CdHg3STe3 (Amm2, No. 38), -0.8% (001) biaxial strain; r²SCAN+D4; V/N 32 Å3/atom
LaFe2Si (R-3m, No. 166); HSE06 hybrid DFT; near-Fermi-level density of states (DOS, window half-width ≈ 0.2 eV) 0.571 states/eV per atom; degree of spin polarisation around EF -51.95 %; largest atomic spin magnetic moment 2.803 Bohr magnetons
Ba2Bi2O2S3 (C2/m, No. 12); r2SCAN meta-GGA; shortest O–neighbor distance in the first coordination shell 2.065 Å; longest O–neighbour distance in the first coordination sphere 2.065 Å
La3Y3Bi3Te2Se (Cm); r2SCAN meta-GGA; lowest optical phonon frequency at Γ (imaginary shown as negative) 52.13 cm^-1
Ba2Al7Ge (P-4m2); DFT (PBEsol); electron-phonon resistivity at 300 K 25 micro-ohm cm
MgZnHfTiN4 (P2/m, No. 10); DFT (PBEsol); bulk modulus 208 GPa
wurtzite CdTe, pressure: 2 GPa; DFT (PBEsol); computed lowest direct band-gap energy E_dir 0.815 eV; vs observed: CdTe (P63mc): band gap = 1.47 eV (film, UV-Vis absorption)
LuNi2Si2 (I4/mmm, No. 139); r2SCAN meta-GGA; V/N 14 Å3/atom
PtNi3Se6 (R3, No. 146); r2SCAN meta-GGA; V/N 18 Å3/atom
Ag3Cl2At (Imm2); PBEsol+SOC; harmonic average of the effective mass of holes over crystal directions 0.287 m0
anatase TiO2; r²SCAN+D3(BJ); computed band gap Eg 2.5 eV; vs observed: band gap = 3.2 eV (anatase, bulk value)
Hf2GaP (P63/mmc); LAK; formation energy per atom -0.8 eV/atom
Ag2In (Cmcm, No. 63), +1.5% (001) biaxial strain; SevenNet-0 (machine-learned potential) (remark: without LO-TO splitting); top zone-centre optical mode 136 cm^-1
CeCuOTe (P4/nmm, No. 129); DFT (PBEsol); lowest optical phonon frequency at Γ (imaginary shown as negative) 47.53 cm^-1
LaAg3Zn2 (P6/mmm); HSE06 hybrid DFT; lowest optical phonon frequency at Γ (imaginary shown as negative) 39.69 cm^-1
Pd3In (Pm-3m, No. 221); optB88-vdW; lowest optical phonon frequency at Γ (imaginary shown as negative) 112.5 cm^-1
OsBi2 (Pnnm, No. 58); SevenNet-l3i5 (machine-learned potential); bulk modulus 101 GPa
Al4NP3 (Cm, No. 8); PBE0; computed band gap Eg 2.0 eV
HgSe (Pnma, No. 62), -2.25% (100) biaxial strain; r²SCANh; computed lowest direct band-gap energy E_dir 0.810 eV; vs observed: unstrained HgSe (F-43m): band gap = 0.0 eV (zero-gap material)
Bi3SbS4Br4 (P1); DFT-LDA; effective mass of electrons 0.27 m0
T′-La4Ni3O8; HSE06 hybrid DFT; near-Fermi-level density of states (DOS, window half-width ≈ 0.4 eV) 0.046 states/eV per atom; degree of spin polarisation around EF 96.22 %; largest atomic spin magnetic moment 0.762 Bohr magnetons
Mo3Rh (Pm-3n, No. 223); DFT (PBEsol) (remark: without LO-TO splitting); top zone-centre optical mode 274 cm^-1
Hf3W2 (R-3m, No. 166); r²SCAN+SOC; formation energy per atom 0.1 eV/atom
MgHgO2 (R-3m, No. 166), pressure: 8 GPa; GW (G₀W₀@PBE); computed lowest direct band-gap energy E_dir 3.255 eV